B2 ZrRu (Pm-3m) (at 10 GPa) was studied in PBEsol (remark: without LO-TO splitting), where its highest phonon wavenumber at q = 0 (without LO–TO splitting) equals 211 1/cm.
Within revPBE, K10N3I (P-6m2) is found to have a volume of 40 Å^3/atom.
Within PBEsol, InScZnO4 (R3m) (remark: without LO-TO splitting) is found to have a highest phonon wavenumber at q = 0 (without LO–TO splitting) of 625 1/cm.
Within TPSS, BaSrZr2O6 (Fm-3m) (at 16 GPa) is found to have a CBM effective mass of 0.46 m_e.
Within PBEsol, cadmium iron oxide (CdFe2O4) (I4_1/amd) (+1% isotropic strain within the (001) plane) is found to have a volume of 12 Å^3/atom.
VSO3F (P2_1/c) was studied in r²SCAN, where its calculated Eg sampled on the k-grid (possibly larger than the full-zone gap, set to 0 when less than 0.1 eV) equals 0.63 eV.
ordered Sn0.5Ge0.5Se0.5S1.5 (P1) was studied in HSE06@PBE, where its calculated direct gap Eg,dir equals 2.715 eV.
Within r²SCAN+rVV10, Ti2CS2 (I4/mmm) (-1% isotropic strain within the (001) plane) is found to have a calculated band-gap energy of 0.0 eV.
VMoN2 (P6_3/mmc) was studied in AM05, where its heat of formation equals -1.2 eV atom⁻¹.
PbCdCl4 (P4/mmm) was studied in TPSS (remark: doubtful: it includes the strain energy of another functional's geometry), where its heat of formation equals -1.0 eV atom⁻¹.
Within MACE-MPA-0 (machine-learned potential), Co2Ni5Al7 (P2/m) (+1.2% isotropic strain within the (010) plane) is found to have an E_strain of 2.122 meV atom⁻¹ and an average in-plane stress (σxx + σyy)/2 (tensile > 0) of 2.386 GPa.
Cd2BeS2Se (P3m1) was studied in PBE, where its lowest ω_opt(Γ) (< 0 if imaginary) equals 29.91 1/cm.
Within PBEsol, RbCdSb (P4/nmm) is found to have a volume of 33 Å^3/atom.
tungsten(IV) sulfide (WS2) (P6_3/mmc) (-2% isotropic strain within the (0001) plane) was studied in PBE+D3(BJ), where its unit-cell edge length a equals 3.091 angstrom, its cell length c equals 12.21 angstrom, its crystallographic density Dx equals 8.152 g cm⁻³, its avg. NN distance rNN equals 2.395 angstrom, its minimum first-shell coordination distance d_min of W equals 2.395 angstrom and its maximum distance from W to its first-shell neighbors equals 2.395 angstrom. Measurements on unstrained WS2 (2H, P63/mmc) find a = 3.154 Å. Measurements on unstrained WS2 (molybdenite, P63/mmc) find a density of 7.7325 g/cm³ (299 K, X-ray diffraction).
Within MACE-MPA-0 (machine-learned potential), wurtzite aluminium antimonide is found to have a volume of 30 Å^3/atom. As measured, AlSb (F-43m) has a volume of 28.86 Å³/atom (diffraction).
Within PBE0@PBE, ordered HfGe0.5Si0.5O4 (I-4) (under 12 GPa pressure) is found to have a calculated band-gap energy of 7.6 eV.
Within PBEsol, H2TeO3 (P1) (under 10 GPa pressure) is found to have a maximum distance from H to its first-shell neighbors of 1.025 angstrom and a relative volume variation of -21.49 %.
Within GFN1-xTB (tight binding), MoSSe (P6_3mc) (+0.8% isotropic strain within the (0001) plane) (remark: doubtful: it relaxed to a cell whose proportions differ from the given one's by over 8%) is found to have a lowest ω_opt(Γ) (< 0 if imaginary) of 17.40 1/cm.
Within r²SCAN, niobium monoarsenide (NbAs) (I4_1md) (uniaxial strain ∥ [100]: +3%) (remark: without LO-TO splitting) is found to have a highest phonon wavenumber at q = 0 (without LO–TO splitting) of 263 1/cm. Experimentally, NbAs (I41md) has a highest zone-centre phonon of 268 cm⁻¹ (at room temperature, by Raman spectroscopy, on a single crystal).
ordered Mg0.5Cd0.5Si0.5Ge0.5O3 (R3) was studied in PBE0@PBE, where its calculated direct gap Eg,dir equals 5.272 eV.
Within PBEsol, In3NPSb (P3m1) is found to have a density of states N(E) averaged over approximately EF ± 0.2 eV of 0.195 states/eV per atom.
Within r²SCAN, Ag2ZnSiSe4 (I-4) (remark: doubtful) is found to have a directional harmonic mean hole mass ⟨1/mh*⟩⁻¹ of 0.438 m_e.
Within rigid-ion Morse (force field), TiSnSi2O8 (P-4m2) (remark: without LO-TO splitting) is found to have a highest phonon wavenumber at q = 0 (without LO–TO splitting) of 1044 1/cm.
Within optB88-vdW, HfNb3O8 (P-42m) is found to have a density of states N(E) averaged over approximately EF ± 0.4 eV of 0.692 states/eV per atom.
PbCdTe2 (Cm) was studied in AM05 (remark: doubtful: it includes the strain energy of another functional's geometry), where its heat of formation equals -0.3 eV atom⁻¹.
hafnium(IV) silicate (HfSiO4) (I4_1md) (under 10 GPa pressure) was studied in r²SCAN, where its relative volume variation equals -3.774 %.
rutile TiO2 (P42/mnm) (+1.2% biaxial strain in the (100) plane) was studied in r²SCAN0, where its calculated direct gap Eg,dir equals 4.381 eV. In experiments on unstrained TiO2 (rutile, P42/mnm), the smallest direct gap is 3.2 eV.
A sheet of VPO3 was studied in r²SCAN (remark: doubtful), where its electron affinity equals 4.9 eV.
Within GW (G0W0 from PBE), WMoSe2Te2 (P3m1) (+1% biaxial strain in the (0001) plane) is found to have a calculated direct gap Eg,dir of 1.452 eV.
Within PBE, Ba2SrNi6P6 (Immm) is found to have a magnetic moment of 0.0 μB per atom.
Fe2Co7Ni (P3m1) was studied in PET-OMat-S (machine-learned potential), where its heat of formation equals 0.0 eV atom⁻¹.
Within PBEsol, Pb3Zr2O7 (I4/mmm) is found to have a crystallographic density Dx of 8.495 g cm⁻³, an avg. NN distance rNN of 2.187 angstrom, a unit-cell edge length a of 4.138 angstrom, a cell length c of 20.92 angstrom and a ⟨d⟩ from the O site to its 2 NNs of 2.112 angstrom.